Q: What does HSE06 hybrid DFT give for monoclinic In4Bi3SbS12 [Pm] (remark: doubtful: it includes the strain energy of another functional's geometry)?
A: The enthalpy of mixing ΔH_mix from the Pnma end members InSbS3 and InBiS3 is 0.844 meV/atom.

Task: estimate the r2SCAN meta-GGA result for orthorhombic Rh5Ge3 [Cmmm].
Answer: density ρ 10.90 g/cc, mean nearest-neighbour distance 2.527 Å, cell length a 7.034 Å, b 8.178 Å, lattice constant c 3.878 Å and average first-shell bond length around the Ge site 2.694 Å
Measurements on Rh5Ge3 (Pbam) find a density of 10.6 g/cm³ (experimental, not X-ray).

Task: estimate the r2SCAN meta-GGA result for TiNiCuSi2 [I-4m2].
Answer: density of states within about 0.2 eV of the Fermi energy 0.364 states/eV per atom, intraband plasma frequency ωp (isotropic average) 4.112 eV, in-plane Drude plasma frequency 4.140 eV, intraband plasma frequency ωp (E ∥ c) 4.056 eV, direction-averaged ρλ 13.65 10⁻¹⁶ Ω m² and resistivity–mean free path product in the basal plane 13.46 10⁻¹⁶ Ω m²

Q: What does HSE06 hybrid DFT give for tetragonal ZnMg4Se2Te3 [I-4m2]?
A: The calculated lowest direct bandgap is 2.503 eV.

Task: estimate the MACE-MPA-0 (machine-learned potential) result for rhombohedral YLiO2 [R-3m].
Answer: C44 1.80 GPa and Hill-averaged Poisson ratio 0.388

Q: What does MS0 give for rhombohedral ordered Ge0.625Si0.375 [R3m]?
A: The volume per atom is 21.5 Å3/atom.

Q: What does DFT (PBEsol) give for trigonal Cs3Nb2BiO9 [P-3m1] (remark: doubtful)?
A: The direction-averaged hole mass mh (harmonic mean) is 1.378 m_0.

Q: What does HSE06 hybrid DFT give for Ga3AlN4 [Cm]?
A: The calculated lowest direct bandgap is 1.645 eV.
As measured, Ga3AlN4 (alloy, P63mc) has a band gap of 3.95 eV (film, 106 nm, 300 K, spectroscopic ellipsometry).

Task: estimate the WC result for tetragonal YInGa2N4 [I-4] (-2.4% biaxial strain in the (001) plane).
Answer: calculated lowest direct bandgap 1.623 eV

Q: What does PET-MAD-S 1.6 (machine-learned potential) give for tetragonal Ni2AuCd [P4/mmm]?
A: The lowest ω_opt(Γ) (< 0 if imaginary) is 93.15 cm⁻¹.

Q: What does HSE06 hybrid DFT give for Rb2InBiI6 [R3] (at 4 GPa)?
A: The lowest ω_opt(Γ) (< 0 if imaginary) is 17.29 cm⁻¹.

Task: estimate the HSE06 hybrid DFT result for cubic La4N3 [Pm-3m] (on the lattice of Y4N3).
Answer: calculated band gap Eg 0.00 eV

Task: estimate the rSCAN result for Ca2ScN3 [Immm] (remark: doubtful: a missing or small moment may come from starting with too little spin, or none).
Answer: density of states within about 0.2 eV of the Fermi energy 0.948 states/eV per atom

Task: estimate the DFT (PBEsol) result for Na2PdO3 [C2/m].
Answer: incompressibility 101 GPa

Task: estimate the PET-OMat-S (machine-learned potential) result for Hg3Se2Te [P3m1] (remark: without LO-TO splitting).
Answer: ω_max(Γ) 158 cm⁻¹

Q: What does SevenNet-l3i5 (machine-learned potential) give for monoclinic Mg4STe2Se [Pm]?
A: The formation energy is -1.07 eV/atom.